Computed values

Q: What does DFT (r2SCAN) give for Cs2O2 (Immm)?
A: The atomic volume is 26.3 Å³ per atom.
When it is measured, the volume is 26.11 Å³/atom (diffraction).

Q: What does hybrid DFT (HSE06) give for In3VO6 (R-3, rhombohedral)?
A: The atomic volume is 12.3 Å³ per atom.

Q: What does r²SCAN+rVV10 give for CaLa2CoO6 (P21/c, monoclinic)?
A: The atomic volume is 12.7 Å³ per atom.

Q: What does DFT (r2SCAN) give for TiSnO4 (Cmmm, orthorhombic)?
A: The atomic volume is 11.2 Å³ per atom.

Task: estimate the DFT (r2SCAN) result for B2 PdCu.
Answer: atomic volume 13.2 Å³ per atom
In the lab, it shows a volume of 13.34 Å³/atom (diffraction).

Task: estimate the DFT (r2SCAN) result for HfWO4 (C2/m, monoclinic).
Answer: atomic volume 11.5 Å³ per atom

Q: What does hybrid DFT (HSE06) give for NiAsO3 (P1)?
A: The atomic volume is 12.1 Å³ per atom.

Q: What does rev-vdW-DF2 give for ThTe5 (Cmcm, orthorhombic)?
A: The atomic volume is 37.9 Å³ per atom.

Task: estimate the DFT (r2SCAN) result for ThFeCo4 (P-6m2).
Answer: atomic volume 14.4 Å³ per atom

Task: estimate the DFT (r2SCAN) result for Co7Ge (Pmm2).
Answer: atomic volume 11.0 Å³ per atom

Task: estimate the r²SCAN+U result for NaV2O4 (Pmmn, orthorhombic).
Answer: atomic volume 11.9 Å³ per atom
Experimentally, NaV2O4 (C2/c) has a volume of 11.58 Å³/atom (293 K, diffraction).

Task: estimate the DFT (r2SCAN) result for Na2Te2O7 (Imma, orthorhombic).
Answer: atomic volume 12.4 Å³ per atom